We ran MACE-MPA-0 (machine-learned potential) on L12 ZrIr₃ (+0.5% (001) biaxial strain) and found that its volume is 16 Å³/atom. In experiments on unstrained ZrIr3 (Pm-3m), the volume is 15.33 Å³/atom (diffraction).
When Ca₃MnReS₇ (I4mm, #107) is calculated with GGA-PBEsol, the volume is 21 Å³/atom.
When HgBa2CuO4 (P4/mmm) (-3% biaxial strain in the (001) plane) is calculated with DFT-LDA, the volume is 16 Å³/atom.
When CoCu₃ (R3̄m, #166) (-3% (112̄0) biaxial strain) is calculated with MEAM (force field), the volume is 11 Å³/atom.
When Ge₂BiSb₃Te₈ (Pm, #6) is calculated with r²SCAN, the volume is 32 Å³/atom.
When GeSb₂Te₄ (I4̄m2, #119) is calculated with PET-OMat-S (machine-learned potential), the volume is 32 Å³/atom.
When BaSrZr₂O₆ (P4/mmm, #123) (pressure: 2 GPa) is calculated with rigid-ion Morse (force field), the volume is 14 Å³/atom.
We ran SevenNet-l3i5 (machine-learned potential) on Sr₂HfTiO₆ (I4/m, #87) and found that its volume is 13 Å³/atom.
We ran MS2 on α-Zr and found that its volume is 23 Å³/atom. When Zr (P63/mmc) is measured, the volume is 23.28 Å³/atom (diffraction).
We ran PET-OMat-S (machine-learned potential) on TaRuRhCo (Pmmm, #47) (ε_[010] = -3%, uniaxial) and found that its volume is 14 Å³/atom.
We ran r²SCAN on bcc Mo (pressure: 4 GPa) and found that its volume is 15 Å³/atom. In experiments on Mo (Im-3m) at ambient pressure, the volume is 15.59 Å³/atom (diffraction).
We ran r²SCAN on TaNbAsP (Cm, #8) (ε_[010] = +1.2%, uniaxial) and found that its volume is 17 Å³/atom.
When RuNiGa2 (P4/mmm) is calculated with PET-OMat-S (machine-learned potential), the volume is 13 Å³/atom.
We ran GGA-PBEsol on manganochromite (MnCr₂O₄) and found that its volume is 10 Å³/atom. When MnCr2O4 (Fd-3m) is measured, the volume is 10.72 Å³/atom (diffraction).
We ran GGA-PBEsol on TiMo₂SiC₄ (P3m1, #156) (ordering with P3m1 symmetry, 20% of pairs unlike) and found that its volume is 12 Å³/atom.
When HfTiV₂O₈ (P2, #3) is calculated with GGA-PBE, the volume is 12 Å³/atom.
We ran SevenNet-l3i5 (machine-learned potential) on WTaCSi (R3m) and found that its volume is 13 Å³/atom.
We ran WC on ordered Hf₀.₅Ti₀.₅O₂ (P2₁/c, #14) and found that its volume is 11 Å³/atom.
When ZrSiO4 (F-43m) is calculated with PET-MAD-S 1.6 (machine-learned potential), the volume is 23 Å³/atom. When ZrSiO4 (I41/amd) is measured, the volume is 10.90 Å³/atom (diffraction).
We ran PET-OMat-S (machine-learned potential) on MgRhGe₃ (I4mm, #107) and found that its volume is 19 Å³/atom.
We ran rigid-ion Morse (force field) on rhombohedral BaTiO₃ (ε_[0001] = -1.5%, uniaxial) (remark: doubtful) and found that its volume is 13 Å³/atom. Experimentally, unstrained BaTiO3 (R3m) has a volume of 12.84 Å³/atom (diffraction).
When trigonal LiNbO₃ is calculated with r²SCAN, the volume is 11 Å³/atom. Experimentally, it has a volume of 10.62 Å³/atom (300 K, diffraction).
When Y₂RhZn (P4/mmm, #123) (+1.5% (001) biaxial strain) is calculated with WC, the volume is 21 Å³/atom.
We ran PET-MAD-S 1.6 (machine-learned potential) on Rb2PbCdF6 (P4/mmm) and found that its volume is 20 Å³/atom.
We ran PBE+U on Cu₂FCl (P4/mmm, #123) (pressure: 8 GPa) and found that its volume is 13 Å³/atom.
We ran PET-MAD-S 1.6 (machine-learned potential) on W₂TiGeSi₅ (I4mm, #107) and found that its volume is 14 Å³/atom.
We ran SevenNet-0 (machine-learned potential) on PdNiSi₂ (Pmn2₁, #31) (remark: doubtful: it relaxed to a cell whose proportions differ from the given one's by over 8%) and found that its volume is 14 Å³/atom.
We ran MEAM (force field) on FeCoNi₂ (Pmm2, #25) and found that its volume is 11 Å³/atom.
When PdTe₂ (P3̄m1, #164) (pressure: 3 GPa) is calculated with MACE-MPA-0 (machine-learned potential), the volume is 24 Å³/atom. In the lab, PdTe2 (P-3m1) at ambient pressure shows a volume of 23.90 Å³/atom (113 K, diffraction).
We ran GGA-PBE on ordered Hf₀.₅Ti₀.₅C (Cmmm, #65) and found that its volume is 12 Å³/atom.
When HfZr₂SnO₈ (C222, #21) is calculated with r²SCAN, the volume is 14 Å³/atom.
We ran GGA-PBEsol on SbGa₂AlP₄ (P4̄m2, #115) and found that its volume is 22 Å³/atom.